triclinic Os2Ga5Si (P1), ISPIN = 1 | DFT-r2SCAN | theoretical least direct gap: 0.40 eV
triclinic CuMgWMoO8 (P-1) | DFT-HSE06 | theoretical least direct gap: 3.28 eV
KTlTiO3 (Pbcm) | DFT-HSE06 | theoretical least direct gap: 3.35 eV | theoretical band gap with spin-orbit coupling: 3.07 eV
trigonal ordered Sr0.25Ca0.75Se (P-3m1) | DFT-HSE06 | theoretical least direct gap: 3.44 eV | theoretical band gap with spin-orbit coupling: 3.02 eV
LiAgMgZn3Al2O8 (P1) | DFT-HSE06 | theoretical least direct gap: 3.12 eV | theoretical band gap with spin-orbit coupling: 2.74 eV
tetragonal Gd2Ti2O5Se2 (I4/mmm) | DFT-HSE06 | theoretical least direct gap: 1.27 eV
SrCaLaTaO6 (P21) | DFT-HSE06 | theoretical least direct gap: 5.97 eV | density: 6.41 g/cm³ | energy above competing phases: -20 meV/atom
orthorhombic YBiAl2O6 (Pmn2_1) | DFT-HSE06 | theoretical least direct gap: 4.53 eV | theoretical band gap with spin-orbit coupling: 3.46 eV
titanite-type CaSi2O5 | DFT-HSE06 | theoretical least direct gap: 7.27 eV
monoclinic Y6Mg6N4Se7Br2F2 (C2/m) | DFT-r2SCAN | theoretical least direct gap: 2.66 eV
SrTa2O6 (P4/m) | DFT-HSE06 | theoretical least direct gap: 4.23 eV; vs measured: SrTa2O6 (orthorhombic, Pnma): band gap 4.4 eV
monoclinic NaSr4GaAs2Te3 (P2_1/c) | DFT-HSE06 | theoretical least direct gap: 1.90 eV | theoretical band gap with spin-orbit coupling: 1.75 eV
orthorhombic tin dioxide (Pbca) | DFT-HSE06 | theoretical least direct gap: 3.16 eV | theoretical band gap with spin-orbit coupling: 3.16 eV | density: 6.64 g/cm³ | energy above competing phases: 55 meV/atom; vs measured: SnO2 (cassiterite, P42/mnm): density 7 g/cm³ (synthetic); SnO2 (rutile, P42/mnm): band gap 3.8 eV (powder, UV-vis-NIR diffuse reflectance), band gap 3.6 eV (single crystal)
Zr3O5Cl2 (C2/m) | DFT-HSE06 | theoretical least direct gap: 4.88 eV | theoretical band gap with spin-orbit coupling: 4.86 eV
Sr2GdRuO6 (P21/c) | DFT-HSE06 | theoretical least direct gap: 2.51 eV
Ca2O(SO4) (P21/c) | r2SCANh | theoretical least direct gap: 5.81 eV | density: 3.06 g/cm³ | energy above competing phases: 40 meV/atom
KNaSi2O5 (P-1) | DFT-HSE06 | theoretical least direct gap: 6.25 eV
cubic NaLa2Sb3O11 (Pn-3) | DFT-HSE06 | theoretical least direct gap: 2.70 eV
monoclinic La2GaIrO6 (P2_1/c) | DFT-HSE06 | theoretical least direct gap: 3.14 eV | theoretical band gap with spin-orbit coupling: 2.98 eV
cubic AcSCl (F-43m) | DFT-HSE06 | theoretical least direct gap: 4.81 eV | theoretical band gap with spin-orbit coupling: 4.67 eV
hexagonal Ca2Al2Ge2Te (P6_3/mmc) | DFT-HSE06 | theoretical least direct gap: 0.45 eV | theoretical band gap with spin-orbit coupling: 0.12 eV
triclinic Mg2FeRu(P2O7)2 (P-1) | DFT-HSE06 | theoretical least direct gap: 2.91 eV
orthorhombic zinc titanium nitride (Pmc2_1) | DFT-HSE06 | theoretical least direct gap: 2.77 eV
schafarzikite-type NiSb2O4 | r2SCAN+U | theoretical least direct gap: 2.44 eV | theoretical band gap with spin-orbit coupling: 2.42 eV